Computed values

[r2SCAN meta-GGA] Y2CN2O2 (11-20) (#164), 5.5-Å-thick slab: electron affinity = 1.4 eV
[r2SCAN meta-GGA] monoclinic yttrium niobate, substitutional Bi on the Y site (Bi_Y), 1 in every 4 substituted: theoretical widest gap near the Fermi level = 3.521 eV, theoretical gap between filled and empty levels = 3.521 eV [experiment: undoped YNbO4 (C2/c): band gap = 4.1 eV (powder, absorption edge and luminescence excitation)]
[rVV10] PtMn3S8 (#166), neutral S vacancy (V_S) (next to 2 Mn and 1 Pt), 24 atoms per supercell (remark: doubtful: the moment doesn't fit the electron count, so bands are partly filled on this k-mesh): net spin moment of the cell = 17.77 μB, largest spin moment on one atom = 2.976 μB
[r2SCAN meta-GGA] Ag2SiTeSe2 (#44): density = 5.478 g/cm³, mean distance to the nearest neighbour = 2.440 Å, mean distance from Te to its 4 nearest neighbours = 2.712 Å, mean distance from Se to its 4 nearest neighbours = 2.545 Å
[PET-OMat-S (machine-learned potential)] TaHf2Si2 (100) (#127), 16.9-Å-thick slab: surface energy = 2.5 J/m2
[DFT (PBEsol)] PdNiCu2 (R-3m), (10-10) surface, 6.0 Å film: surface energy = 2.0 J/m2
[r2SCAN meta-GGA] ordered Sn0.5Ge0.125Si0.375 (#160), neutral Si vacancy (V_Si) (next to 3 Ge and 1 Si), 32-atom supercell, elemental reference states: formation energy = 1.9 eV
[HSE06 hybrid DFT] Ti2WHfO8, (100) film, thickness ≈ 10 Å, indexed as {100} in the underlying tetragonal cell: largest spin moment on one atom = 0.729 μB